First-principles data

When Sr2SnO3Se (Ama2) is calculated with DFT (r2SCAN), the average volume per atom is 21 Å^3/atom. We ran DFT (r2SCAN) on SrRuO3 (I4/mcm) and found that its average volume per atom is 12 Å^3/atom. Experiment gives SrRuO3 (Pnma) a volume of 12.08 Å³/atom (diffraction). We ran DD-r2SCANH on SrCaZnAs2 (Cmc21) and found that its calculated bandgap is 1.6 eV. We ran DFT (r2SCAN) on BAlAs2 (Pmm2) ((001) plane strained biaxially by +1.5%) and found that its average volume per atom is 18 Å^3/atom.